We ran DFT-r2SCAN on tetragonal Sr₂NiRuO₆ (I4/m, No. 87) (remark: the magnetic order is undecided) and found that its largest atomic moment is 1.55 μB, its magnetisation is 0.39 T, its size of the spin polarisation at Fermi level is 100 % and its lead of parallel spins over the best other order is 8 meV per magnetic atom.
We ran DFT-r2SCAN on GaRuO4 (P21/c) and found that its largest atomic moment is 1.40 μB, its magnetisation is 0.00 T and its lead of parallel spins over the best other order is -157 meV per magnetic atom.
We ran r²SCAN+U on rhombohedral CoMoF₆ (R3̄, No. 148) and found that its largest atomic moment is 2.65 μB, its magnetisation is 0.11 T and its lead of parallel spins over the best other order is -22 meV per magnetic atom.
We ran r²SCAN+rVV10 on NiFeO3(OH) (Pc) and found that its largest atomic moment is 3.58 μB, its magnetisation is 0.00 T and its lead of parallel spins over the best other order is -19 meV per magnetic atom.
When triclinic CuNiGa₄S₈ (P1, No. 1) is calculated with DFT-r2SCAN, the largest atomic moment is 1.38 μB and the lead of parallel spins over the best other order is -23.5 meV per magnetic atom.
We ran r²SCAN+U+rVV10 on orthorhombic vanadium tetrafluoride (Fdd2, No. 43) and found that its largest atomic moment is 0.75 μB, its magnetisation is 0.20 T and its lead of parallel spins over the best other order is 3 meV per magnetic atom.
We ran DFT-r2SCAN on tetragonal Cs₂NiSb₂ (I4/m, No. 87) (remark: the magnetic order is undecided) and found that its largest atomic moment is 0.24 μB, its magnetisation is 0.02 T, its size of the spin polarisation at Fermi level is 60 % and its lead of parallel spins over the best other order is 0.0 meV per magnetic atom.
We ran DFT-r2SCAN on rhombohedral Cs₃GdCu₂S₄ (R3̄m, No. 166) and found that its largest atomic moment is 6.97 μB, its magnetisation is 0.00 T and its lead of parallel spins over the best other order is -2 meV per magnetic atom.
We ran DFT-PBE on alpha-chromium oxyhydroxide (R3m, No. 160) and found that its largest atomic moment is 2.33 μB, its magnetisation is 0.00 T and its lead of parallel spins over the best other order is -31 meV per magnetic atom.
When cubic Ca₃EuO₄ (Pm3̄m, No. 221) is calculated with DFT-r2SCAN, the largest atomic moment is 6.57 μB, the magnetisation is 0.70 T, the size of the spin polarisation at Fermi level is 86 % and the lead of parallel spins over the best other order is 15 meV per magnetic atom.
When V(P2)(SO4) (P4/n) is calculated with r²SCAN+U, the largest atomic moment is 2.08 μB, the magnetisation is 0.00 T and the lead of parallel spins over the best other order is -22.5 meV per magnetic atom.
When rhombohedral U₄CPS₂ (R3̄m, No. 166) is calculated with DFT-r2SCAN (remark: the magnetic order is undecided), the largest atomic moment is 2.20 μB, the magnetisation is 0.05 T, the size of the spin polarisation at Fermi level is 25 % and the lead of parallel spins over the best other order is 0.0 meV per magnetic atom.
When tetragonal Ba₄Cr₂S₄I₅ (I4/m, No. 87) is calculated with r²SCAN+rVV10, the largest atomic moment is 2.52 μB, the magnetisation is 0.00 T and the lead of parallel spins over the best other order is -63 meV per magnetic atom.
We ran DFT-r2SCAN on tetragonal ordered Mn₂Sb₀.₅As₀.₅ (P4mm, No. 99) and found that its largest atomic moment is 4.15 μB, its magnetisation is 0.00 T, its size of the spin polarisation at Fermi level is 0.0 % and its lead of parallel spins over the best other order is -96 meV per magnetic atom.
When orthorhombic Cr₄NiB₄H (Immm, No. 71) is calculated with DFT-r2SCAN, the largest atomic moment is 1.82 μB, the magnetisation is 0.00 T, the size of the spin polarisation at Fermi level is 0.0 % and the lead of parallel spins over the best other order is -135 meV per magnetic atom.
When monoclinic CsVTe₂ (C2/m, No. 12) is calculated with r²SCAN+rVV10 (remark: the magnetic order is undecided), the largest atomic moment is 2.03 μB, the magnetisation is 0.00 T and the lead of parallel spins over the best other order is -0.4 meV per magnetic atom.
Experiment gives FeO (Fm-3m) an ordered moment of 4.03 μB (for Fe, for the composition Fe₀.₉₉O, at 8 K, by neutron diffraction, on a powder). When FeO (P-1) is calculated with r²SCAN+U, the largest atomic moment is 3.38 μB, the magnetisation is 0.00 T and the lead of parallel spins over the best other order is -52 meV per magnetic atom.
When NaCrBr3 (P21/c) is calculated with r²SCAN+rVV10, the largest atomic moment is 3.61 μB, the magnetisation is 0.37 T and the lead of parallel spins over the best other order is 6.4 meV per magnetic atom.
When cubic Gd₂PdZn (Fm3̄m, No. 225) is calculated with DFT-PBE, the largest atomic moment is 7.02 μB, the magnetisation is 0.00 T, the size of the spin polarisation at Fermi level is 0.0 % and the lead of parallel spins over the best other order is -20 meV per magnetic atom.
When Mn3Cu3GeAs2 (P4/nmm) is calculated with DFT-r2SCAN, the largest atomic moment is 3.93 μB, the magnetisation is 0.00 T, the size of the spin polarisation at Fermi level is 0.0 % and the lead of parallel spins over the best other order is -142 meV per magnetic atom.
When Co2CrCl7 (Cmcm) is calculated with DFT-PBE, the largest atomic moment is 2.61 μB, the magnetisation is 0.00 T and the lead of parallel spins over the best other order is -76 meV per magnetic atom.
When tetragonal Mn₂CrO₆ (P4₂/mnm, No. 136) is calculated with r²SCAN+U, the largest atomic moment is 2.56 μB, the magnetisation is 0.00 T and the lead of parallel spins over the best other order is -16 meV per magnetic atom.
When orthorhombic FeOsCl₈ (Immm, No. 71) is calculated with DFT-HSE06, the largest atomic moment is 3.92 μB and the magnetisation is 0.00 T.
When cubic Mn₇O₈ (Fm3̄m, No. 225) is calculated with DFT-r2SCAN, the largest atomic moment is 4.17 μB, the magnetisation is 0.21 T and the lead of parallel spins over the best other order is -94 meV per magnetic atom.
We ran DFT-r2SCAN on FeRuP (Pnma) and found that its largest atomic moment is 2.99 μB, its magnetisation is 0.90 T, its size of the spin polarisation at Fermi level is 39 % and its lead of parallel spins over the best other order is 59.9 meV per magnetic atom.
When tetragonal Eu₂CdN₂ (I4/mmm, No. 139) is calculated with DFT-r2SCAN, the largest atomic moment is 6.32 μB, the magnetisation is 0.00 T, the size of the spin polarisation at Fermi level is 0.0 % and the lead of parallel spins over the best other order is -2 meV per magnetic atom.
When tetragonal MoNi₄Be₅ (P4/mmm, No. 123) is calculated with DFT-r2SCAN, the largest atomic moment is 0.09 μB, the magnetisation is 0.03 T, the size of the spin polarisation at Fermi level is 9 % and the lead of parallel spins over the best other order is 1 meV per magnetic atom.
When orthorhombic CrCoB₈ (P2₁2₁2, No. 18) is calculated with DFT-r2SCAN, the largest atomic moment is 0.93 μB, the magnetisation is 0.00 T, the size of the spin polarisation at Fermi level is 0.0 % and the lead of parallel spins over the best other order is -11 meV per magnetic atom.
When monoclinic CsAgFeF₆ (C2/c, No. 15) is calculated with r²SCAN+U, the largest atomic moment is 4.02 μB, the magnetisation is 0.00 T and the lead of parallel spins over the best other order is -44 meV per magnetic atom.
We ran DFT-r2SCAN on orthorhombic ThFe₂SiC (Cmcm, No. 63) and found that its largest atomic moment is 2.09 μB, its magnetisation is 0.00 T, its size of the spin polarisation at Fermi level is 0.0 % and its lead of parallel spins over the best other order is -104 meV per magnetic atom.
We ran DFT-r2SCAN on orthorhombic Sc₂ZnGe (Amm2, No. 38) and found that its largest atomic moment is 0.18 μB, its magnetisation is 0.10 T, its size of the spin polarisation at Fermi level is 23 % and its lead of parallel spins over the best other order is 8.2 meV per magnetic atom.
When orthorhombic KMn₄AsTe₃ (Cmcm, No. 63) is calculated with r²SCAN+rVV10, the largest atomic moment is 4.04 μB, the magnetisation is 0.00 T and the lead of parallel spins over the best other order is -392.5 meV per magnetic atom.